{"formula": "cubic LiGa2Sn", "sg": "Fm-3m", "xc": "PET-OMat-S (machine-learned potential)", "remark": "doubtful: the cell is unstable against strain in DFT", "elastic constant C11 [GPa]": 23.56, "elastic constant C12 [GPa]": 45.79, "elastic constant C44 [GPa]": -4.45}
{"formula": "SiC", "sg": "Cmmm", "xc": "PBE+D3(BJ)", "volume [Å³ per atom]": 14, "lab value": "SiC (R3m): volume 10.35 Å³/atom (diffraction)"}
{"formula": "rhombohedral ordered Ga0.5Al0.5N", "sg": "R-3m", "case": "uniaxial [0001] strain of +1.6%, laterally clamped", "xc": "LDA", "computed smallest direct gap [eV]": 2.546}
{"formula": "cubic MgNiBi", "sg": "F-43m", "case": "cell parameters taken from MgNiSb", "xc": "r2SCAN", "net magnetic moment [μB per atom]": 0.0}
{"formula": "tetragonal PtAl5", "sg": "P4/mmm", "case": "cell parameters taken from NiAl5", "xc": "PBEsol", "density of states within about 0.2 eV of the Fermi level [states/eV per atom]": 0.367}
{"formula": "zinc-blende AlP", "sg": "F-43m", "xc": "PBEsol", "computed band gap [eV]": 1.4, "lab value": "band gap 2.45 eV (300 K, indirect absorption edge)"}
{"formula": "trigonal NbTa2", "sg": "P-3m1", "xc": "PET-OMAD-S (machine-learned potential)", "remark": "without LO-TO splitting", "highest zone-center phonon frequency [cm⁻¹]": 161}
{"formula": "Li", "sg": "Im-3m", "case": "+1.6% biaxial strain in the (001) plane, other dimensions held", "xc": "rev-vdW-DF2", "density of states within about 0.2 eV of the Fermi level [states/eV per atom]": 0.485, "mean Fermi velocity [10⁵ m/s]": 8.384, "Drude plasma energy (mean over directions) [eV]": 6.622, "Drude plasma energy (in the basal plane) [eV]": 6.621, "Drude plasma energy (along c) [eV]": 6.625, "resistivity times mean free path, ρλ (mean over directions) [10⁻¹⁶ Ω m²]": 9.670, "lab value": "unstrained Li (Im-3m): plasma energy 6.4 eV (Drude fit to optical data)"}
{"formula": "Ag", "sg": "Fm-3m", "case": "+4.5% shear strain between [110] and [001]", "xc": "PBEsol", "remark": "doubtful", "energy relative to the unstrained cell [meV/atom]": 3.457}
{"formula": "IrCuIn2", "sg": "P4/mmm", "xc": "r2SCAN", "density [g/cm³]": 12.00, "mean distance to the nearest neighbour [Å]": 2.799, "lattice constant a [Å]": 3.362, "lattice constant c [Å]": 5.940, "mean distance from the In site to its 8 nearest neighbours [Å]": 2.803}
{"formula": "rhombohedral ordered AlP0.5As0.5", "sg": "R-3m", "xc": "WC", "computed band gap [eV]": 0.0}
{"formula": "NbVC", "sg": "P3m1", "xc": "PBEsol", "remark": "doubtful", "Drude plasma energy (along c) [eV]": 2.760}